At the r²SCAN level, Ti4TaB6 (No. 38) shows a formation energy of -1.0 eV/atom.

At the r²SCAN level, KNaLaNbO5 (No. 129) shows a formation energy of -2.9 eV/atom.

At the r2SCAN+rVV10 level, NH4HCO2 (Pc) shows a formation energy of -0.8 eV/atom. Experimentally, it has a formation enthalpy of -567.5 kJ/mol (quoted from a thermochemical compilation).

At the HSE06 level, Ca3Mo2O7 (No. 36) shows a formation energy of -2.5 eV/atom.

According to LDA, BaPd2In (Pmmn) has a formation energy of -0.6 eV/atom.

At the r²SCAN level, TlAgO2 (No. 166) shows a formation energy of -0.6 eV/atom.

At the LDA level, ZrNiSb (No. 62) shows a formation energy of -0.7 eV/atom.

According to GGA-PBEsol, ZrTi2S (Cmcm) has a formation energy of -1.0 eV/atom.

At the r²SCAN level, Y4Ni2Zn3 (No. 65) shows a formation energy of -0.4 eV/atom.

At the r2SCAN+rVV10 level, calcium nitride chloride (Ca2NCl) (No. 166) shows a formation energy of -1.9 eV/atom.

According to r2SCAN+U, Fe4(PO4)3 (No. 9) has a formation energy of -2.2 eV/atom.

According to r2SCAN+U, Mn2Fe3W(PO4)6 (R3) has a formation energy of -2.3 eV/atom.